Calculated properties

Compound; Space group; Method; Result; measured
Ni₃CoO₄; R3̄m, no. 166; harmonic phonons (r2SCAN+U, with PBE+U's Born charges); "r2SCAN+U frequency of the lowest zone-center optical mode (imaginary reported as negative) 129 1/cm; highest Γ-point phonon frequency without LO-TO splitting (r2SCAN+U) 561 1/cm; r2SCAN+U frequency of the lowest cell-doubling zone-boundary phonon (imaginary modes listed as negative) 67 1/cm; imaginary soft-mode frequency from r2SCAN with a Hubbard U correction (most negative value, 0 if none) 0 1/cm; maximum phonon frequency ω_max calculated with r²SCAN+U 577 1/cm; r²SCAN+U mean phonon frequency ⟨ω⟩ 318 1/cm"; -
Fe₄(OH)F₇; P1, no. 1; harmonic phonons (r2SCAN+U, with PBEsol+U's Born charges); "r2SCAN+U frequency of the lowest zone-center optical mode (imaginary reported as negative) 111 1/cm; highest Γ-point phonon frequency without LO-TO splitting (r2SCAN+U) 3540 1/cm; r2SCAN+U frequency of the lowest cell-doubling zone-boundary phonon (imaginary modes listed as negative) 84 1/cm; imaginary soft-mode frequency from r2SCAN with a Hubbard U correction (most negative value, 0 if none) 0 1/cm; maximum phonon frequency ω_max calculated with r²SCAN+U 3561 1/cm; r²SCAN+U mean phonon frequency ⟨ω⟩ 380 1/cm"; -
Ca₂NiFeO₆; R3̄, no. 148; r2SCAN+U, harmonic; "r2SCAN+U frequency of the lowest zone-center optical mode (imaginary reported as negative) 63 1/cm; highest Γ-point phonon frequency without LO-TO splitting (r2SCAN+U) 587 1/cm; r2SCAN+U frequency of the lowest cell-doubling zone-boundary phonon (imaginary modes listed as negative) 77 1/cm; imaginary soft-mode frequency from r2SCAN with a Hubbard U correction (most negative value, 0 if none) 0 1/cm; maximum phonon frequency ω_max calculated with r²SCAN+U 587 1/cm; r²SCAN+U mean phonon frequency ⟨ω⟩ 309 1/cm"; -
Li₂TiO₃; C2/c, no. 15; r2SCAN+U, harmonic; "r2SCAN+U frequency of the lowest zone-center optical mode (imaginary reported as negative) 102 1/cm; highest Γ-point phonon frequency without LO-TO splitting (r2SCAN+U) 722 1/cm; r2SCAN+U frequency of the lowest cell-doubling zone-boundary phonon (imaginary modes listed as negative) 66 1/cm; imaginary soft-mode frequency from r2SCAN with a Hubbard U correction (most negative value, 0 if none) 0 1/cm; maximum phonon frequency ω_max calculated with r²SCAN+U 807 1/cm; r²SCAN+U mean phonon frequency ⟨ω⟩ 395 1/cm"; -
Li₃NiMoO₅; P1̄, no. 2; harmonic phonons (r2SCAN+U, with PBEsol+U's Born charges); "r2SCAN+U frequency of the lowest zone-center optical mode (imaginary reported as negative) 135 1/cm; highest Γ-point phonon frequency without LO-TO splitting (r2SCAN+U) 720 1/cm; r2SCAN+U frequency of the lowest cell-doubling zone-boundary phonon (imaginary modes listed as negative) 71 1/cm; imaginary soft-mode frequency from r2SCAN with a Hubbard U correction (most negative value, 0 if none) 0 1/cm; maximum phonon frequency ω_max calculated with r²SCAN+U 766 1/cm; r²SCAN+U mean phonon frequency ⟨ω⟩ 359 1/cm"; -
ilmenite-type NiMnO3; R-3; harmonic phonons (r2SCAN+U, with PBEsol+U's Born charges); "r2SCAN+U frequency of the lowest zone-center optical mode (imaginary reported as negative) 196 1/cm; highest Γ-point phonon frequency without LO-TO splitting (r2SCAN+U) 677 1/cm; r2SCAN+U frequency of the lowest cell-doubling zone-boundary phonon (imaginary modes listed as negative) 131 1/cm; imaginary soft-mode frequency from r2SCAN with a Hubbard U correction (most negative value, 0 if none) 0 1/cm; maximum phonon frequency ω_max calculated with r²SCAN+U 711 1/cm; r²SCAN+U mean phonon frequency ⟨ω⟩ 412 1/cm"; -
gamma-LiFeO₂; -; harmonic phonons (r2SCAN+U, with PBEsol+U's Born charges); "r2SCAN+U frequency of the lowest zone-center optical mode (imaginary reported as negative) 145 1/cm; highest Γ-point phonon frequency without LO-TO splitting (r2SCAN+U) 535 1/cm; r2SCAN+U frequency of the lowest cell-doubling zone-boundary phonon (imaginary modes listed as negative) 116 1/cm; imaginary soft-mode frequency from r2SCAN with a Hubbard U correction (most negative value, 0 if none) 0 1/cm; maximum phonon frequency ω_max calculated with r²SCAN+U 646 1/cm; r²SCAN+U mean phonon frequency ⟨ω⟩ 362 1/cm"; -
monoclinic LiMnO₂; C2/m, no. 12; harmonic phonons (r2SCAN+U, with PBEsol+U's Born charges); "r2SCAN+U frequency of the lowest zone-center optical mode (imaginary reported as negative) 132 1/cm; highest Γ-point phonon frequency without LO-TO splitting (r2SCAN+U) 609 1/cm; r2SCAN+U frequency of the lowest cell-doubling zone-boundary phonon (imaginary modes listed as negative) 77 1/cm; imaginary soft-mode frequency from r2SCAN with a Hubbard U correction (most negative value, 0 if none) 0 1/cm; maximum phonon frequency ω_max calculated with r²SCAN+U 723 1/cm; r²SCAN+U mean phonon frequency ⟨ω⟩ 361 1/cm"; LiMnO2 (Pmmn): highest zone-centre phonon = 657 cm⁻¹ (powder, Raman)
AlTiO₃; Pnma, no. 62; r2SCAN+U, harmonic; "r2SCAN+U frequency of the lowest zone-center optical mode (imaginary reported as negative) 90 1/cm; highest Γ-point phonon frequency without LO-TO splitting (r2SCAN+U) 720 1/cm; r2SCAN+U frequency of the lowest cell-doubling zone-boundary phonon (imaginary modes listed as negative) 85 1/cm; imaginary soft-mode frequency from r2SCAN with a Hubbard U correction (most negative value, 0 if none) 0 1/cm; maximum phonon frequency ω_max calculated with r²SCAN+U 784 1/cm; r²SCAN+U mean phonon frequency ⟨ω⟩ 432 1/cm"; -
Li₃NiMnO₅; C2/m, no. 12; harmonic phonons (r2SCAN+U, with PBEsol+U's Born charges); "r2SCAN+U frequency of the lowest zone-center optical mode (imaginary reported as negative) 128 1/cm; highest Γ-point phonon frequency without LO-TO splitting (r2SCAN+U) 660 1/cm; r2SCAN+U frequency of the lowest cell-doubling zone-boundary phonon (imaginary modes listed as negative) 90 1/cm; imaginary soft-mode frequency from r2SCAN with a Hubbard U correction (most negative value, 0 if none) 0 1/cm; maximum phonon frequency ω_max calculated with r²SCAN+U 708 1/cm; r²SCAN+U mean phonon frequency ⟨ω⟩ 401 1/cm"; -
Ni₃MnO₄; Cmmm, no. 65; harmonic phonons (r2SCAN+U, with PBE+U's Born charges); "r2SCAN+U frequency of the lowest zone-center optical mode (imaginary reported as negative) 168 1/cm; highest Γ-point phonon frequency without LO-TO splitting (r2SCAN+U) 546 1/cm; r2SCAN+U frequency of the lowest cell-doubling zone-boundary phonon (imaginary modes listed as negative) 122 1/cm; imaginary soft-mode frequency from r2SCAN with a Hubbard U correction (most negative value, 0 if none) 0 1/cm; maximum phonon frequency ω_max calculated with r²SCAN+U 572 1/cm; r²SCAN+U mean phonon frequency ⟨ω⟩ 310 1/cm"; -
MnF₂; P4₂/nmc, no. 137; harmonic phonons (r2SCAN+U, with PBE+U's Born charges); "r2SCAN+U frequency of the lowest zone-center optical mode (imaginary reported as negative) -21 1/cm; highest Γ-point phonon frequency without LO-TO splitting (r2SCAN+U) 414 1/cm; r2SCAN+U frequency of the lowest cell-doubling zone-boundary phonon (imaginary modes listed as negative) -59 1/cm; imaginary soft-mode frequency from r2SCAN with a Hubbard U correction (most negative value, 0 if none) -59 1/cm; maximum phonon frequency ω_max calculated with r²SCAN+U 464 1/cm"; "MnF2 (rutile, P42/mnm): highest zone-centre phonon = 476 cm⁻¹ (single crystal, 298 K, B2g, highest Raman-active mode; infrared modes not listed, Raman scattering)"